Simulation summary

cinnabar-type cadmium telluride by SevenNet-l3i5 (machine-learned potential) → volume 32.4 Å³/atom; vs lab value: CdTe (F-43m): volume = 34.01 Å³/atom (diffraction)
CdBeSSe (Pmn21), +2.4% biaxial strain in the (001) plane by r2SCAN meta-GGA → volume 21.5 Å³/atom
AgPbBr3 (Pm), -1.2% biaxial strain in the (001) plane by r²SCAN+rVV10 → volume 35.0 Å³/atom
AgYTe2 (R3m) by vdW-DF-C09 → volume 33.5 Å³/atom
ordered In0.5Ga0.5Sn (P4/mmm) by r²SCAN+D3(BJ) (remark: doubtful: it relaxed to a cell whose proportions differ from the given one's by over 8%) → volume 24.2 Å³/atom
HfZn2Si (P4/mmm) by PET-OMat-S (machine-learned potential) → volume 15.9 Å³/atom
NbW4 (I4/m) by r²SCAN+SOC → volume 16.3 Å³/atom
VCu (Cmmm) by AM05 → volume 12.3 Å³/atom
Cr4Al (C2/m) by DFT (PBEsol) (remark: doubtful: it relaxed to a cell whose proportions differ from the given one's by over 8%) → volume 11.7 Å³/atom
NaScBi2O6 (R3) by r²SCAN+D3(BJ) → volume 13.9 Å³/atom
Cu2CdSiSSe3 (Cm), +1.6% uniaxial strain along [100] by r²SCAN+rVV10 → volume 21.3 Å³/atom
LuCu4In (F-43m) by DFT (PBEsol) → volume 14.7 Å³/atom
ordered Ba0.5Ca1.5Ag (P4mm) by HISS → volume 35.5 Å³/atom
PtNiCu2 (P4/mmm) by DFT-LDA → volume 11.8 Å³/atom
Mg2CdNi3Zn2 (Immm) by HSE06 hybrid DFT → volume 14.2 Å³/atom
ordered In0.75Ga0.25As0.25Sb0.75 (R3m) by DFT-LDA → volume 30.7 Å³/atom
TaNbMn (Imma) by HSE06 hybrid DFT (remark: doubtful: it relaxed to a cell whose proportions differ from the given one's by over 8%) → volume 16.9 Å³/atom
Sr2PdPtGe6 (Amm2) by HSE06 hybrid DFT → volume 20.6 Å³/atom
Mn2BiS (R-3m) by SevenNet-l3i5 (machine-learned potential) → volume 17.9 Å³/atom
Ba4BiAsO8 (Cmmm) by HSE06 hybrid DFT → volume 16.6 Å³/atom
B2 YZn (Pm-3m) by DFT-LDA → volume 20.9 Å³/atom; vs lab value: volume = 22.90 Å³/atom (diffraction)
Y2Pt2Sn (Immm) by HSE12s → volume 21.8 Å³/atom
ordered AgCl0.75Br0.25 (I-42m), +1.5% uniaxial strain along [001] by r2SCAN meta-GGA → volume 27.7 Å³/atom
Sr3ZnO4 (Cmmm) by MACE-MPA-0 (machine-learned potential) → volume 16.1 Å³/atom